Crystal, Space group, System, experiment, Functional, Remark, Result
monoclinic ordered Hf0.25Ti0.75O2, "P2, monoclinic", "neutral Ti vacancy defect (VTi) (site 3 of 3), 24-atom cell, from the pure elements", -, PBEsol, -, formation energy 16.23 eV
sphalerite-type CdSe, -, "Mn incorporated on the Cd sublattice (MnCd), 6.25% Mn", -, PBEsol, -, unit-cell edge length a 6.073 angstrom; avg. dopant–NN distance (4 neighbors) 2.503 angstrom; relative change in volume per atom -1.064 %
(0001) hexagonal Mn3Sn surface, "P63/mmc, hexagonal", 8.5 Å film, -, PBE, -, WF 4.19 eV
trigonal TaW3Se4Te4, "P3m1, trigonal", -, -, r²SCAN+rVV10, -, average DOS within approximately ±0.4 eV of the Fermi level 0.208 states/eV per atom
monoclinic ordered W0.5Mo0.5O3, "Pm, monoclinic", "2D sheet, 2 layers", -, optB86b-vdW, -, calculated band gap 0.75 eV
(110) B2 NiAl surface, "Pm-3m, cubic", 10.1 Å film, -, PBE, -, average DOS within approximately ±0.2 eV of the Fermi level 0.501 states/eV per atom
rhombohedral Pt3CuAl4, "R3, rhombohedral", "Ge incorporated on the Al sublattice (GeAl) (next to 1 Cu and 6 Pt), 1 in 16", -, PET-MAD-S 1.6 (machine-learned potential), -, energy of substitution 1.89 eV
triclinic SnSi2GeO8, "P1, triclinic", -, -, r2SCAN, -, total (electronic + ionic) dielectric constant 5.0
trigonal LiNbO3, -, -, optical gap 3.78 eV, r2SCAN, -, calculated largest energy gap near the Fermi level 3.939 eV; calculated E_gap (HOMO-LUMO) 3.939 eV
(110) tetragonal SrMgSe2 surface, "P4/mmm, tetragonal", 14.8 Å film, -, HSE06@PBE, -, ionization energy 5.03 eV
L12 AgAu3, Pm-3m, -, -, PBEsol, -, V/N 16.9 Å³/atom
GaB2Al3N6, P31m, -, -, r2SCAN, -, calculated band gap 4.46 eV
beta-Si3N4, -, -, "a = 7.609, c = 2.908 Å (diffraction), density 3170 kg/m³ (β)", PBE, -, unit-cell edge length a 7.664 angstrom; lattice parameter c 2.926 angstrom; ρ 3.130 g/cm^3; mean NN distance 1.745 angstrom; avg. distance from Si to its 4 NNs 1.747 angstrom
PtNiGe2, Pmn21, "(100) surface, 5.3 Å film", -, PBEsol, -, average DOS within approximately ±0.4 eV of the Fermi level 0.504 states/eV per atom
monoclinic SnSi2O6, "C2/c, monoclinic", -, -, PBEsol, -, unit-cell edge length a 9.731 angstrom; lattice constant b 8.942 angstrom; lattice parameter c 5.377 angstrom
(100) orthorhombic ordered InP0.5As0.5 surface, "Pmn21, orthorhombic", 6.4 Å film, -, PBEsol, doubtful: it includes the strain energy of another functional's geometry, surface energy 0.63 J/m2
beta-FeB, Pnma, "(001) surface, 4.0 Å film", -, PBE, -, total magnetic moment per atom 1.01 μ_B/atom
trigonal Mn9AgIr2N3, "P-3m1, trigonal", -, -, LDA, -, calculated band gap 0.00 eV
cubic Li2NaPb, "Fm-3m, cubic", -, -, PBEsol, -, calculated band gap 0.00 eV
(11-20) rhombohedral Al4P2AsSb surface, "R3m, rhombohedral", 4.0 Å film, -, PBEsol, -, CBM depth below vacuum 3.80 eV
monoclinic PtPdCo2Ge4, "Pm, monoclinic", -, -, PBE, -, calculated band gap 0.00 eV
tetragonal InP, "I-4m2, tetragonal", "Pb incorporated on the In sublattice (PbIn), under -0.5% of biaxial strain in the (001) plane, 1 in 16", -, PBE, -, unit-cell edge length a 4.192 angstrom; lattice parameter c 6.059 angstrom; avg. dopant–NN distance (4 neighbors) 2.719 angstrom; relative change in volume per atom 1.214 %
SrNdCrO4, I4mm, -, -, PET-OMat-S (machine-learned potential), -, V/N 13.5 Å³/atom
MnPtSe4, -, 2D sheet, -, WC, -, CBM depth below vacuum 5.07 eV